| compound | symmetry | system | functional | atomic volume [Å³ per atom] | expt. |
|---|---|---|---|---|---|
| InGa₂AlSb₂As₂ | Cm, #8 | at 1 GPa | PET-MAD-S 1.6 (machine-learned potential) | 27 | - |
| PtNiGeSi | Pmn2₁, #31 | +2.4% biaxial strain in the (001) plane | DFT-PBEsol | 14 | - |
| CaGa₂ | P6/mmm, #191 | - | MS2 | 22 | - |
| indium monotelluride | P6₃/mmc, #194 | - | PET-MAD-S 1.6+D3(BJ) (machine-learned potential) | 35 | InTe (Fm-3m): volume = 29.22 Å³/atom (diffraction) |
| AlBN₂ | Pmmn, #59 | at 6 GPa | rev-vdW-DF2 | 9 | - |
| Sn₂SiGeO₈ | Imm2, #44 | - | DFT-PBEsol | 10 | - |
| Ta₂Nb₂V₂C₅N | Pm, #6 | +1% biaxial strain in the (001) plane | DFT-PBEsol | 11 | - |
| Mg₃CO | Cmme, #67 | - | MACE-MPA-0 (machine-learned potential) | 14 | - |